Simulation summary

1. Cd1 Cs1 Li1 O2 in #2, (010) face, 5.6 Å film: BLYP+D3(BJ) (remark: doubtful: it includes the strain energy of another functional's geometry) surface energy 0.88 J/m2
2. Al4 Co1 Ni2 Ti1 in #123, neutral Co-on-Al antisite defect, 32-atom cell: r2SCAN meta-GGA mean outward shift of the defect site's first shell of neighbours -0.050 Å, largest shift of a host atom 0.356 Å
3. kotulskite (PdTe) in P63/mmc, Ta substituting for Pd, 1 in 16: HSE06 hybrid DFT density of states within about 0.4 eV of the Fermi level 0.474 states/eV per atom
4. As1 Mn4 P1 Sb2 in #6: HSE12s theoretical band gap 0.00 eV
5. 4H-tin(IV) sulfide, Y incorporated on the Sn sublattice, 1 in 8: rVV10 theoretical widest gap near the Fermi level 0.508 eV, theoretical gap between filled and empty levels 0.000 eV [measured: undoped SnS2 (4-layer polytype, P63mc): band gap 2.22 eV (optical absorption)]
6. Ge3 Nb2 Si3 W1 in #5: PET-OMAD-S (machine-learned potential) volume 14.8 Å³/atom
7. Mo2 V1 in #63, (010) face, 19.5 Å film: vdW-DF2 surface energy 2.45 J/m2
8. Er2 O7 Zr2 in #12: DD-RSH-CAM largest spin moment on one atom 2.951 μB
9. Ba2CaTeO6, (110) film, about 12 Å thick, with Se for the outermost O: HSE06 hybrid DFT theoretical band gap 1.43 eV
10. Ge6 S3 Se2 Te1 in #8, P incorporated on the Se sublattice (site 2 of 2), 1 in 6: DFT (PBEsol) lattice constant a 12.78 Å, lattice constant b 3.877 Å, lattice constant c 11.12 Å, mean distance from the doped site to its 6 nearest neighbours 2.637 Å, change in volume per atom -1.815 %
11. Lu2S2Te in Immm, (010) surface, 5.2 Å film: HISS (remark: doubtful: it includes the strain energy of another functional's geometry) surface energy 0.39 J/m2
12. Fe1 Pd4 Pt4 in #139: PET-OMat-S (machine-learned potential) (remark: without LO-TO splitting) highest zone-center phonon 186 cm-1
13. Mo6 P1 S7 Sr1 in #1, close pair: r2SCAN meta-GGA (remark: doubtful: the cells may differ in a second way, such as a distortion that only some of them made, so their differences needn't come from the stated change) density of states within about 0.4 eV of the Fermi level 0.378 states/eV per atom, interaction energy of the pair (negative for attraction) -0.950 eV
14. PtPd4Ni4 in I4/mmm: DFT (PBEsol) density of states within about 0.4 eV of the Fermi level 1.476 states/eV per atom, spin polarisation near the Fermi level -49.88 %, largest spin moment on one atom 0.802 μB
15. I2 Rb1 Tl1 in #160: HSE06 hybrid DFT electron effective mass 0.38 m_e
16. Be3 Hg1 S4 in #215: HSE06 hybrid DFT electron effective mass 0.23 m_e
17. Ca2 Pd1 Pt2 Sr2 in #160: PET-OMat-S (machine-learned potential) bulk modulus 45 GPa
18. TlInF3 in C2/m, (010) surface, 4.4 Å film: HSE06 hybrid DFT theoretical band gap 4.27 eV
19. S6 Sc5 Y1 in #12, neutral Sc vacancy defect (site 1 of 3), 36-atom cell: HSE06 hybrid DFT density of states within about 0.4 eV of the Fermi level 0.401 states/eV per atom
20. SrPbHf2O6 in Amm2, Au substituting for Pb, 1 in 4: HLE16 (remark: doubtful) theoretical widest gap near the Fermi level 2.688 eV
21. Al8 Ni7 Rh1 in #139, close pair: r2SCAN meta-GGA (remark: doubtful) interaction energy of the pair (negative for attraction) -0.014 eV
22. O12 Ta1 Ti5 in #12, N incorporated on the O sublattice (site 2 of 5), 1 in 24: BEEF-vdW density of states within about 0.4 eV of the Fermi level 0.424 states/eV per atom
23. Cd2 Cs1 Rb1 Sb2 in #99, In incorporated on the Cd sublattice, 1 in 8: r2SCAN meta-GGA density of states within about 0.4 eV of the Fermi level 0.077 states/eV per atom
24. ordered HfS0.8Se1.2 in #2, Cl incorporated on the S sublattice (site 2 of 2), 1 in 8: HSE06+D3(BJ) (remark: doubtful: it includes the strain energy of another functional's geometry) substitution energy 0.26 eV